DFT results

Sr2NiWO6 in I4/m, +2% uniaxial strain along [001]
functional: vdW-DF-cx
theoretical bandgap energy: 0.68 eV
observed: Sr2NiWO6 (I4/m): optical gap 3.17 eV (from a Tauc plot for direct transitions, at room temperature, by diffuse reflectance, on a powder)